Calculated properties

| Formula | Symmetry | System | experiment | Theory | Remark | Result |
|---|---|---|---|---|---|---|
| monoclinic LiBO₂ | - | - | volume = 9.26 Å³/atom (diffraction) | LAK | - | volume 9.3 Å³ per atom |
| chalcopyrite ZnGeAs2 | I-42d | - | a = 5.67, c = 11.15 Å | HSE06 | - | cell parameter a 5.701 Å; unit cell dimension c 11.209 Å |
| double perovskite Ba₂ZnWO₆ | - | - | - | r2SCANh | - | ε_inf 4.36 |
| barium ruthenium oxide (Ba₄Ru₃O₁₀) | Cmce | - | - | BEEF-vdW | - | isotropic modulus of rigidity 41.4 GPa; Young's modulus (isotropic average) 108 GPa; orientation-averaged Poisson's ratio 0.306; C11 159 GPa; C12 67.7 GPa; C13 55.4 GPa |
| C11b Hf₂Cu | - | - | volume = 18.64 Å³/atom (diffraction) | HSE06 | - | volume 19.0 Å³ per atom |
| Li₂WO₄-I | - | - | a = 14.361, c = 9.602 Å (phenakite type, single crystal, X-ray diffraction) | vdW-DF2 | - | cell parameter a 14.581 Å; unit cell dimension c 9.729 Å |
| titanium nickel oxide (Ti₄Ni₂O) | Fd3̄m | - | - | rev-vdW-DF2 | - | bulk modulus B_0 177 GPa |
| zinc-blende InAs | F4̄3m | geometry from r2SCAN plus rVV10 nonlocal correlation | band gap = 0.35 eV (cubic, 293 K) | DD-RSH-CAM | - | calculated minimum vertical gap between the valence and conduction bands 0.47 eV |
| marcasite FeTe₂ | - | - | formation enthalpy = -17.2 kcal/mol (298 K) | PBE | - | E_form -0.17 eV per atom |
| cubic CsPbCl₃ | Pm3̄m | - | - | SCAN | - | E_form -1.73 eV per atom |
| erbium silicide (ErSi) | Cmcm | - | - | BEEF-vdW | - | E_form -0.80 eV per atom |
| sigma-Ta₂Al | P4₂/mnm | - | a = 9.828, c = 5.232 Å (Nb2Al type) | HSEsol | - | cell parameter a 9.854 Å; unit cell dimension c 5.151 Å |
| PrAs | Fm-3m | - | - | r2SCAN-L | 4f levels left out | calculated E_gap 0.00 eV |
| YAG (Y₃Al₅O₁₂) | - | - | - | PBE0 | the highest of several | Γ-point LO phonon wavenumber 861 cm-1 |
| dimorphite (As4S3) | Pnma | - | - | vdW-DF2 | - | C33 11.7 GPa; C44 4.8 GPa; C66 4.7 GPa |
| mercury chromium selenide (HgCr₂Se₄) | Fd3̄m | - | ordered moment = 3 μB (for Cr, 2 K, saturation magnetization per Cr ion) | rVV10 | - | Cr spin magnetic moment m_s 2.82 μ_B |
| Ce6Si4S17 | P-1 | - | band gap = 2.56 eV (triclinic) | r2SCAN+rVV10 | - | calculated E_gap 0.60 eV |
| body-centered tetragonal NbO₂ | I4₁/a | - | longitudinal speed of sound = 7.832 km/s (tetragonal, 296 K, Hill average from single-crystal constants, ultrasonic pulse), transverse speed of sound = 4.041 km/s (tetragonal, 296 K, Hill average from single-crystal constants, ultrasonic pulse), Debye temperature = 594.8 K (tetragonal, 296 K, from elastic constants, Hill average of measured single-crystal constants) | RPBE | - | compressional wave velocity v_p 7.18 km s⁻¹; shear wave velocity 3.69 km s⁻¹; Debye temperature T_D 533 K |
| ZrI3 | Pmmn | - | ZrI3 (P63/mcm): volume = 37.78 Å³/atom (diffraction) | LAK | - | volume 41.6 Å³ per atom |
| MnNi | P4/mmm | - | MnNi (L1_0, P4/mmm): ordered moment = 3.8 μB (for Mn) | r2SCAN+D4 | - | Mn spin magnetic moment m_s 3.77 μ_B; Ni spin magnetic moment m_s 1.01 μ_B |
| alpha-CuSCN | - | single point on the r2SCAN geometry | CuSCN (phase not stated): band gap = 3.5 eV | an optimally tuned hybrid with spin-orbit coupling | - | calculated E_gap 4.26 eV |
| α-B₆O | - | - | - | B3LYP | - | calculated E_gap 3.50 eV |
| yttrium iron boride (Y₂Fe₁₄B) | P4₂/mnm | - | volume = 13.54 Å³/atom (diffraction) | HSEsol | - | volume 13.6 Å³ per atom |
| tetragonal zircon BiVO4 | I41/amd | - | - | optB86b-vdW | - | E_form -2.11 eV per atom |